Calculated properties

double perovskite AgAuCl6Cs2 in I4/mmm; PET-OMat-S (machine-learned potential); volume 32.2 Å³ per atom; vs lab value: volume 29.98 Å³/atom (diffraction)